According to DFT-PBE, intermetallic NiFe (R-3m, rhombohedral) (ε_biax = +1.5% in the (0001) plane) has a net spin moment of 1.64 μB/atom. Experimentally, unstrained NiFe (alloy, Fm-3m) has a saturation moment per atom of 1.64 μB (magnetic induction).
According to DFT (LDA), the magnesium chromium telluride MgCr4Te8 (R-3m, rhombohedral) has a net spin moment of 0.84 μB/atom.
According to DFT (LDA), the chromium telluride Cr5Te8 (P-3m1, trigonal) (2 GPa) has a net spin moment of 1.05 μB/atom. Experimentally, CrTe1.6 (alloy, C2/m) at ambient pressure has a saturation moment per atom of 0.9231 μB (saturation magnetization).
At the LAK level, Co6GeSi5 (Pmm2, orthorhombic) (-2.25% [001] uniaxial strain) shows a net spin moment of 0.34 μB/atom.
At the DFT-PBEsol level, the strontium titanium ruthenium oxide Sr2TiRuO6 (I4/m, tetragonal) (-1.5% [001] uniaxial strain) shows a net spin moment of 0.19 μB/atom.
At the DFT (LDA) level, Cr2SSe (P4mm) (on the lattice of Fe2SSe) (remark: doubtful) shows a net spin moment of 0.20 μB/atom.
At the DFT (LDA) level, intermetallic Nb2MnFe (P4/mmm, tetragonal) shows a net spin moment of 0.19 μB/atom.
According to DFT-r2SCAN, Rb2Cr2Sb2O7 (C2/m, monoclinic) has a net spin moment of 0.00 μB/atom.